Computed values

cubic Ge$_{2}$Ni$_{7}$Zn$_{6}$ (space group No. 227) by PBE → highest spin moment of any atom 0.000 μ_B
orthorhombic BaGa$_{4}$MnO$_{8}$ (space group No. 44) by r²SCAN → highest spin moment of any atom 4.590 μ_B
spinel CdCr$_{2}$Se$_{4}$ by HSEsol → highest spin moment of any atom 3.141 μ_B
orthorhombic Cr$_{3}$N$_{4}$Zr (space group No. 65) by HSE03 (remark: not the ground state) → highest spin moment of any atom 2.562 μ_B
LaFeO3 (space group P-3m1) by PBEsol → highest spin moment of any atom 3.908 μ_B [observed: LaFeO3 (Pnma): ordered moment 4.6 μB (for Fe)]
hexagonal STeTi (space group No. 187) by HSE06 → highest spin moment of any atom 0.317 μ_B
Cr3SbO7 (space group R3m) by r²SCAN → highest spin moment of any atom 2.920 μ_B
Sc2Mn3O8 (space group Cmce) by r²SCAN → highest spin moment of any atom 3.690 μ_B
rhombohedral NiO (space group No. 166) by LDA → highest spin moment of any atom 1.119 μ_B [observed: ordered moment 1.8 μB (NaCl type, rhombohedrally distorted, for Ni)]
orthorhombic HfO$_{4}$V (space group No. 31) by PBE+U → highest spin moment of any atom 1.027 μ_B
rhombohedral Ni$_{3}$O$_{6}$Se (space group No. 146), +0.5% biaxial strain in the (10-10) plane by PBEsol (remark: not the ground state) → highest spin moment of any atom 1.537 μ_B, strain-induced change in total energy 0.462 meV/atom, average in-plane stress (tensile positive) 1.489 GPa
monoclinic LiMnP$_{2}$ (space group No. 14) by PBE → highest spin moment of any atom 0.000 μ_B
CaRuO2Se (space group P4/mmm), at 5 GPa by LDA (remark: doubtful) → highest spin moment of any atom 0.000 μ_B
CrI$_{3}$, freestanding sheet by PBEsol → highest spin moment of any atom 2.920 μ_B
tetragonal Ba$_{2}$HfMnO$_{6}$ (space group No. 123) by r2SCAN+rVV10 (remark: not the ground state) → highest spin moment of any atom 2.514 μ_B
orthorhombic HgMnTe$_{2}$ (space group No. 47) by HSE03 → highest spin moment of any atom 4.453 μ_B
monoclinic Ni$_{10}$O$_{17}$Sr$_{3}$ (space group No. 12) by r²SCAN → highest spin moment of any atom 1.780 μ_B
orthorhombic Co$_{3}$Eu$_{3}$Zn (space group No. 63) by PBE+U → highest spin moment of any atom 6.830 μ_B
BaMnSb2 (space group I4/mmm) by r2SCAN+rVV10 → highest spin moment of any atom 4.170 μ_B [observed: ordered moment 3.95 μB (for Mn, at 4 K, by neutron diffraction, on a single crystal)]
tetragonal C$_{6}$CoV$_{9}$ (space group No. 87) by PBE → highest spin moment of any atom 0.000 μ_B
theophrastite (H$_{2}$NiO$_{2}$) by LDA+U → highest spin moment of any atom 1.670 μ_B [observed: ordered moment 2 μB (beta, brucite type, powder, for Ni, neutron diffraction)]
H4FeNiO4 (space group P2/m) by rVV10 → highest spin moment of any atom 3.445 μ_B
cubic Cs$_{2}$F$_{6}$MoNa (space group No. 225) by HSE06@PBE → highest spin moment of any atom 2.460 μ_B
rhombohedral Bi$_{2}$FeO$_{6}$Sc (space group No. 146) by PBEsol → highest spin moment of any atom 3.942 μ_B